Calculated properties

formula & space group & system & lab value & functional & remark & result \\
\hline
Sc$_2$In$_2$N & R$\bar{3}$m & - & - & HSE06 & - & theoretical band gap 0.00 eV \\
MoN & P6$_3$/mmc & +0.5% [0001] uniaxial strain & unstrained MoN (hexagonal, ordered, P63mc): band gap 0 eV (a metal, no gap) & HSE12s & - & theoretical band gap 0.00 eV \\
In2Al5P3As4 & R3m & -1.5% uniaxial strain along [0001] & - & PBEsol & - & energy relative to the unstrained cell 2.001 meV/atom; uniaxial stress, positive in tension -1.836 GPa \\
V$_2$Al$_5$Zn & Cmmm & - & - & AM05 & - & density of states within about 0.4 eV of the Fermi level 0.468 states/eV per atom \\
NiGaAs & F-43m & - & - & LDA & without LO-TO splitting & top optical phonon 208 cm-1 \\
Ba3PdAs4 & Immm & - & - & r2SCAN & - & energy of formation -1.08 eV/atom \\
β-GaS & P6$_3$/mmc & - & highest zone-centre phonon 357.6 cm⁻¹ (β, 298 K, A1g mode, Raman) & HSE06+D3 & without LO-TO splitting & top optical phonon 370 cm-1 \\
TaVC & P31m & - & - & HSE06 & - & volume 12.2 Å³/atom \\
RbNaTeCl6 & P312 & -3.6% uniaxial strain along [1-100], other dimensions held & - & r2SCAN+D3(BJ) & - & theoretical band gap 3.31 eV \\
Cs$_2$TlVSe$_4$ & I$\bar{4}$2m & - & - & PBEsol+U & - & mean electron mass 1.35 m_e \\
MnCo & Pmma & (001) plane strained biaxially by -0.5% & - & HSEsol & - & theoretical band gap 0.00 eV \\
kesterite-type Cu$_2$ZnSnSe$_4$ & - & -1% [001] uniaxial strain & unstrained Cu2ZnSnSe4 (I-42m): volume 22.93 Å³/atom (diffraction) & r2SCAN+D3(BJ) & - & volume 22.7 Å³/atom \\
Hg$_2$SSe & I$\bar{4}$2d & - & - & PBEsol & - & shear modulus (Hill average) 15.02 GPa; Young's modulus (Hill average) 41.35 GPa; elastic constant C11 66.33 GPa; elastic constant C12 50.36 GPa; elastic constant C13 50.48 GPa; elastic constant C33 66.10 GPa \\
CaIrGaSi & R3m & - & - & PBEsol & - & elastic Debye temperature 304.1 K \\
BS & R3m & - & - & rev-vdW-DF2 & - & volume 13.7 Å³/atom \\
Mg$_4$TaNbN$_6$ & C2 & - & - & r2SCAN+D3(BJ)-ATM & - & mean electron mass 0.42 m_e \\